First-principles data

| crystal | symmetry | case | method | remark | result | lab value |
|---|---|---|---|---|---|---|
| hexagonal NaCuSi | No. 194 | - | DFT-LDA | - | DOS near E_F (about ±0.2 eV) 0.551 states/eV per atom | - |
| trigonal TiMoN | No. 156 | - | DFT (PBE) | - | DOS near E_F (about ±0.2 eV) 0.432 states/eV per atom; average band velocity magnitude at E_F 4.720 10⁵ m/s | - |
| niobium metal | - | - | MS2 | - | DOS near E_F (about ±0.2 eV) 1.528 states/eV per atom; average band velocity magnitude at E_F 5.561 10⁵ m/s | - |
| tetragonal ZrNb2CN2 | No. 139 | - | DFT (PBEsol) | - | DOS near E_F (about ±0.2 eV) 0.412 states/eV per atom; G_Hill 162.6 GPa; E_VRH 411.8 GPa; C11 493.5 GPa; C12 264.5 GPa; C13 111.5 GPa | - |
| Cr3Si-type trimolybdenum silicide | - | - | DFT (PBE) | doubtful | DOS near E_F (about ±0.2 eV) 0.486 states/eV per atom | - |
| hcp Re | P63/mmc | - | DFT (PBE) | - | DOS near E_F (about ±0.2 eV) 0.813 states/eV per atom | - |
| bct indium metal | - | -1.2% strain applied along the [100] axis | r2SCAN meta-GGA | - | DOS near E_F (about ±0.2 eV) 0.427 states/eV per atom; average band velocity magnitude at E_F 15.66 10⁵ m/s; Drude ħω_p (rms average over x, y and z) 10.94 eV; ρ_0λ averaged over transport directions 7.017 10⁻¹⁶ Ω m² | unstrained In (I4/mmm): plasma energy 10.9 eV (unrestricted Drude plus two-Lorentz fit) |
| tetragonal Hf2ZrC3 | No. 139 | - | DFT (PBEsol) | - | DOS near E_F (about ±0.2 eV) 0.134 states/eV per atom; G_Hill 184.2 GPa; E_VRH 443.1 GPa; C11 486.8 GPa; C12 151.0 GPa; C13 107.1 GPa | - |
| Ti2CS MAX phase | - | at 10 GPa | DFT (PBEsol) | - | DOS near E_F (about ±0.2 eV) 0.228 states/eV per atom | - |
| tetragonal TiRu2Ta | No. 123 | - | DFT (PBE) | - | DOS near E_F (about ±0.2 eV) 0.883 states/eV per atom; average band velocity magnitude at E_F 3.259 10⁵ m/s | - |
| rocksalt yttrium monoantimonide | No. 225 | cell parameters taken from LaSb | DFT (PBE) | - | DOS near E_F (about ±0.2 eV) 0.128 states/eV per atom | - |
| tetragonal LuCu2Si2 | No. 139 | - | PBE+SOC | - | DOS near E_F (about ±0.2 eV) 0.200 states/eV per atom | - |
| SrSi2 | R-3m | - | DFT (PBEsol) | - | DOS near E_F (about ±0.2 eV) 0.227 states/eV per atom; average band velocity magnitude at E_F 4.444 10⁵ m/s; G_Hill 43.01 GPa; E_VRH 104.2 GPa; C11 119.4 GPa; C12 38.15 GPa | - |
| orthorhombic SrPb | No. 63 | - | DFT (PBEsol) | - | DOS near E_F (about ±0.2 eV) 0.472 states/eV per atom; G_Hill 18.07 GPa; E_VRH 45.49 GPa; VRH Poisson's ratio 0.259; v_L (polycrystal) 2.834 km/s; transverse elastic wave velocity in the polycrystal 1.617 km/s | - |
| cubic Au2Bi | No. 227 | - | DFT (PBE) | - | DOS near E_F (about ±0.2 eV) 0.237 states/eV per atom | - |
| Ti2CSn MAX phase | P63/mmc | - | DFT (PBEsol) | - | DOS near E_F (about ±0.2 eV) 0.452 states/eV per atom | - |
| rhombohedral W5Ti3 | No. 155 | - | r2SCAN meta-GGA | - | DOS near E_F (about ±0.2 eV) 1.002 states/eV per atom; G_Hill 44.80 GPa; E_VRH 126.2 GPa; C11 284.6 GPa; C12 202.5 GPa; C13 203.5 GPa | - |
| B2 LaCd | - | - | DFT-LDA | - | DOS near E_F (about ±0.2 eV) 1.259 states/eV per atom; average band velocity magnitude at E_F 3.563 10⁵ m/s | - |
| cubic titanium monocarbide | No. 225 | cell parameters taken from ZrC | DFT (PBEsol) | - | DOS near E_F (about ±0.2 eV) 0.183 states/eV per atom; average band velocity magnitude at E_F 5.207 10⁵ m/s; G_Hill 80.57 GPa; E_VRH 179.1 GPa; C11 130.2 GPa; C12 50.15 GPa | unstrained TiC (NaCl type, Fm-3m): Young's modulus 451 GPa (298 K); unstrained TiC (face centered cubic, Fm-3m): shear modulus 186 GPa |
| rocksalt yttrium monosulphide | No. 225 | - | DFT (PBEsol) | - | DOS near E_F (about ±0.2 eV) 0.438 states/eV per atom; average band velocity magnitude at E_F 9.014 10⁵ m/s; Drude ħω_p (rms average over x, y and z) 6.959 eV; ρ_0λ averaged over transport directions 9.724 10⁻¹⁶ Ω m² | - |
| trigonal Hf2WCN2 | No. 156 | - | PW91 | - | DOS near E_F (about ±0.2 eV) 0.501 states/eV per atom | - |
| rocksalt zirconium monocarbide | - | biaxially strained by +1.5% in the (001) plane | DFT (PBEsol) | - | DOS near E_F (about ±0.2 eV) 0.153 states/eV per atom; average band velocity magnitude at E_F 5.464 10⁵ m/s; Drude ħω_p (rms average over x, y and z) 3.203 eV; ab-plane unscreened plasma frequency 3.222 eV; ρ_0λ averaged over transport directions 30.54 10⁻¹⁶ Ω m²; in-plane ρλ product 29.58 10⁻¹⁶ Ω m² | - |
| tetragonal iridium dioxide | No. 136 | - | r2SCAN meta-GGA | - | DOS near E_F (about ±0.2 eV) 0.478 states/eV per atom; Drude ħω_p (rms average over x, y and z) 3.905 eV; ab-plane unscreened plasma frequency 4.229 eV; bare c-axis plasma frequency ω_p,c 3.157 eV; ρ_0λ averaged over transport directions 12.04 10⁻¹⁶ Ω m²; in-plane ρλ product 10.69 10⁻¹⁶ Ω m² | - |
| tetragonal PtCu | No. 141 | - | DFT (PBEsol) | - | DOS near E_F (about ±0.2 eV) 0.802 states/eV per atom; average band velocity magnitude at E_F 2.859 10⁵ m/s; Drude ħω_p (rms average over x, y and z) 4.434 eV; ab-plane unscreened plasma frequency 4.344 eV; ρ_0λ averaged over transport directions 12.24 10⁻¹⁶ Ω m²; in-plane ρλ product 13.36 10⁻¹⁶ Ω m² | - |